Computed values

## MoMn2C (C2/c)
r2SCAN results
magnetic moment: 0.00 μB per atom

## CuCoIn<sub>2</sub>Se<sub>5</sub> (P1)
r2SCAN+rVV10 results
volume: 23.0 Å³ per atom

## Mn2Te2Se (P63/mmc)
r2SCAN+rVV10 results
states at Fermi level: 0.34 per eV per atom

## ScMo<sub>2</sub>Co<sub>3</sub>Ge<sub>3</sub> (Imm2)
r2SCAN+rVV10 results
shear modulus: 100 GPa
Young's modulus: 255 GPa

## CrFe<sub>3</sub>As<sub>3</sub> (Cc)
r2SCAN+rVV10 results
volume: 15.3 Å³ per atom

## Li<sub>5</sub>MgAl<sub>3</sub>TiF<sub>20</sub> (Cmm2)
r2SCAN results
density: 3.15 g/cm³
energy above competing phases: 20 meV/atom
cohesive energy: 5.02 eV/atom

## SrMn<sub>2</sub>PtTe<sub>6</sub> (P1)
r2SCAN results
density: 6.12 g/cm³
energy above competing phases: 67 meV/atom
cohesive energy: 3.47 eV/atom
states at Fermi level: 0.15 per eV per atom

## CrB-type NbB (Cmcm)
PBEsol+DMFT at 600 K with a fixed double counting results
magnetic ions' share of the states at the poorer edge of the gap by DMFT, taken as 0 if there is no gap or a wide band sets it: 0.00 %

## Bi<sub>2</sub>Ge<sub>2</sub>S<sub>5</sub> (Pnma)
r2SCAN+rVV10 results
formation energy: -0.35 eV per atom

## FeCuAsI (Cm)
r2SCAN+rVV10 results
formation energy: 0.07 eV per atom

## HfTiMoAu (P4/nmm)
r2SCAN results
shear modulus: 45 GPa
Young's modulus: 123 GPa

## Ca<sub>2</sub>TiSe<sub>4</sub> (P1)
r2SCAN results
formation energy: -1.84 eV per atom

## LaSmSiO<sub>5</sub> (C2/m)
r2SCAN results
formation energy: -3.49 eV per atom

## BiPa<sub>2</sub>S<sub>6</sub> (P-3)
HSE06 results
theoretical least direct gap: 0.66 eV

## B2 TiZn
r2SCAN results
density: 6.18 g/cm³
energy above competing phases: 33 meV/atom
cohesive energy: 3.31 eV/atom
states at Fermi level: 0.23 per eV per atom

## LaNbO (P4/nmm)
r2SCAN results
volume: 17.5 Å³ per atom

## NiPd<sub>6</sub>Sb (Fm-3m)
r2SCAN results
volume: 15.2 Å³ per atom

## ZnSnO (Pm)
r2SCAN+rVV10 results
theoretical least direct gap: 0.12 eV

## Zr<sub>3</sub>Co<sub>5</sub>Ni<sub>16</sub> (P-43m)
r2SCAN results
bulk modulus: 191 GPa

## InMoO<sub>4</sub>(O<sub>2</sub>) (P2<sub>1</sub>/m)
r2SCAN+rVV10 results
largest atomic moment: 0.56 μB
magnetisation: 0.00 T
lead of parallel spins over the best other order: -8 meV per magnetic atom

## MgAuO<sub>2</sub>(NO<sub>3</sub>) (Pbca), without spin polarization
r2SCAN+rVV10 results
formation energy: -0.98 eV per atom

## HfTiSe<sub>3</sub> (Pbcn)
r2SCAN+rVV10 results
largest atomic moment: 0.95 μB
magnetisation: 0.00 T
size of the spin polarisation at Fermi level: 0.00 %
lead of parallel spins over the best other order: -25 meV per magnetic atom

## CoPSe (Pmn2<sub>1</sub>)
the RPA on formation and cohesion (on r2SCAN's orbitals) results
remark: from ferromagnetic hcp Co
formation energy by the RPA: -0.47 eV per atom

## MgNb<sub>2</sub>O<sub>6</sub> (Pbcn)
HSE06 results
theoretical least direct gap: 5.20 eV
observed: optical gap = 4.2 eV (single crystal, 15 K, optical absorption edge)